Mn$_{3}$Co$_{2}$IrGe$_{6}$ (space group Cmmm) by PBEsol → magnetic moment 0.4 μB per atom
LuYCo4 (space group F-43m), +2% uniaxial strain along [110] by PBE → magnetic moment 0.6 μB per atom
SrMgDySbO6 (space group F-43m) by PBE → magnetic moment 0.5 μB per atom
Cr$_{3}$Se$_{4}$ (space group C2/m), opposite spins on successive (010) layers by revTPSS → magnetic moment 0.0 μB per atom
CsCoV$_{2}$O$_{7}$ (space group P2/c) by PBE+U → magnetic moment 0.0 μB per atom
YBaCuFeO5 (space group P4mm), -2.4% biaxial strain in the (001) plane by PBEsol → magnetic moment 0.5 μB per atom
Rb2AgNiF6 (space group Fm-3m) by PBE+U → magnetic moment 0.1 μB per atom
LiCr$_{3}$O$_{8}$ (space group Pnnm) by vdW-DF-cx (remark: not the ground state) → magnetic moment 0.2 μB per atom
manganese phosphorus trisulfide, two-dimensional (2D) nanosheet, in the MnPSe$_{3}$ lattice by LDA (VWN) → magnetic moment 0.9 μB per atom
CaTiCo$_{10}$ (space group P6/mmm) by PBE (remark: doubtful) → magnetic moment 1.2 μB per atom
copper peroxide (space group Fd$\bar{3}$m) by PBE+U → magnetic moment 0.3 μB per atom
Sr$_{5}$Cr$_{2}$BiO$_{10}$ (space group I4/mmm) by r²SCAN → magnetic moment 0.0 μB per atom
CoPd$_{5}$Bi$_{2}$ (space group Pmma) by PBE → magnetic moment 0.2 μB per atom
LiGaVS$_{4}$ (space group Imma), biaxially strained by +3% in the (100) plane by PBEsol → magnetic moment 0.1 μB per atom
TiCr$_{3}$N$_{4}$ (space group Pm$\bar{3}$m) by PBE → magnetic moment 1.0 μB per atom
W$_{2}$TiVO$_{8}$ (space group Immm), biaxially strained by -2.4% in the (001) plane by r²SCAN (remark: not the ground state) → magnetic moment 0.2 μB per atom
ScMn6Sn6 (space group P6/mmm), spins alternating (10-11) planes by r²SCAN → magnetic moment 0.0 μB per atom
Ba2 Fe1 O6 Sn1 (space group Cmmm, #65) by PBE → magnetic moment 0.4 μB per atom
Eu2SeTe (space group P4/mmm) by PW91 → magnetic moment 3.5 μB per atom
magnesium chromite (space group Fd$\bar{3}$m), at a pressure of 5 GPa by PBE → magnetic moment 0.9 μB per atom
YFe$_{3}$ (space group R$\bar{3}$m) by r²SCAN → magnetic moment 1.6 μB per atom; vs experiment: saturation moment per atom = 1.25 μB
L12 Fe$_{3}$Pt (space group Pm$\bar{3}$m), -1% [001] uniaxial strain by LDA → magnetic moment 1.9 μB per atom; vs experiment: unstrained Fe0.75Pt0.25 (alloy, Fm-3m): saturation moment per atom = 2.2 μB (magnetization)
CaCeFe2O6 (space group R32), at 8 GPa by PBEsol → magnetic moment 0.5 μB per atom
manganese aluminum boride MAB phase (space group Cmmm) by WC → magnetic moment 0.1 μB per atom